## Al3As2P in Pmm2, orthorhombic, at the lattice parameters of Ga3PAs2
r2SCAN results
theoretical lowest direct bandgap: 1.725 eV

## F2O3Te2 in P-1, triclinic, (001)-plane biaxial strain: -1%
HSE06+D3(BJ) results
theoretical lowest direct bandgap: 4.865 eV
ΔE vs. the undeformed cell: 0.672 meV atom⁻¹
average in-plane normal stress (+ tensile, − compressive): -0.785 GPa

## zincblende aluminum nitride
HSE03 results
theoretical lowest direct bandgap: 5.337 eV
observed: AlN (F-43m): smallest direct gap 5.93 eV (film, spectroscopic ellipsometry)

## Ga3N7Sc4 in R-3m, rhombohedral, at the lattice parameters of Sc4In3N7
DD-PBE0+SOC results
theoretical lowest direct bandgap: 1.505 eV

## F2Mn2OSr2Te2 in I4/mmm, tetragonal, ε_[110] = -1%, uniaxial
EV93 results
theoretical lowest direct bandgap: 0.774 eV

## Cu2MgSe3SiTe in Cm, monoclinic
PBEsol results
theoretical lowest direct bandgap: 0.686 eV

## HP-bismuth oxide
HSE06 results
theoretical lowest direct bandgap: 2.731 eV
observed: Bi2O3 (β, tetragonal, P-421c): band gap 2.58 eV

## monoclinic Ba2BiO6Sb
r2SCAN results
theoretical lowest direct bandgap: 3.300 eV

## CaFeO4 (calcium ferrate(VI)) in I41/a, tetragonal
HSE06 results
theoretical lowest direct bandgap: 3.084 eV
highest spin moment of any atom: 1.480 Bohr magnetons

## AlInN2 in Pmn21, orthorhombic, ε_[010] = +1.6%, uniaxial
HSE06 results
theoretical lowest direct bandgap: 2.122 eV
observed: Al0.5In0.5N (alloy, wurtzite, P63mc): optical gap 2.56 eV (film, sputtered on sapphire, degenerate n-type 10^20-10^21 cm-3, Burstein-Moss shifted)

## Pb2O3 (lead sesquioxide) in P21/c, monoclinic, ε_[100] = +1%, uniaxial
HSE06 results
theoretical lowest direct bandgap: 2.170 eV

## AgMg2GaO4 in I-42m, +1.12% shear strain between [001] and [100]
DD-PBE0 results
theoretical lowest direct bandgap: 3.829 eV

## BaLa2O6Sn in R3, rhombohedral
HSEsol+SOC results
theoretical lowest direct bandgap: 5.118 eV
direction-averaged hole mass m_h (harmonic mean): 1.936 m_0

## BaO3Pd in P63mc, hexagonal, ε_[11-20] = -1.2%, uniaxial
r2SCAN results
theoretical lowest direct bandgap: 2.086 eV

## CdMg2O4Zn in P-4m2, tetragonal, ε_[001] = -1%, uniaxial
PBEsol results
theoretical lowest direct bandgap: 1.326 eV

## SnSi7 in P-4m2, -1% biaxial strain in the (001) plane
HSE06 results
theoretical lowest direct bandgap: 0.949 eV

## GeSe2 in I-42d, -3% biaxial strain in the (110) plane
PBEsol results
theoretical lowest direct bandgap: 1.658 eV
observed: unstrained GeSe2 (P21/c): band gap 2.74 eV (at an unstated temperature)

## Rh2O3(II)-type gallium oxide, (010)-plane biaxial strain: -0.5%
GLLB-SC results
theoretical lowest direct bandgap: 4.873 eV
observed: unstrained Ga2O3 (β, C2/m): smallest direct gap 4.9 eV (ARPES)

## 2H-WSe2 in P63/mmc, +3.6% shear strain between [11-20] and [0001]
HSE06+D3(BJ) results
theoretical lowest direct bandgap: 1.939 eV
observed: unstrained WSe2 (P63/mmc): smallest direct gap 1.62 eV (300 K, piezoreflectance)

## chalcopyrite BCuSe2, ε_[001] = -3%, uniaxial
TASK results
theoretical lowest direct bandgap: 1.917 eV

## Cu4Te4Zr in I-42m, tetragonal
HSE06 results
theoretical lowest direct bandgap: 2.255 eV

## Ag2CdS4Sn in Pm, monoclinic, ε_[100] = +1.5%, uniaxial
HSE12s results
theoretical lowest direct bandgap: 0.522 eV

## AsBaMg2Sb in P3m1, trigonal
r²SCANh results
theoretical lowest direct bandgap: 1.881 eV

## AgF6K in R-3m, rhombohedral, P = 1.5 GPa
DD-RSH-CAM results
theoretical lowest direct bandgap: 6.197 eV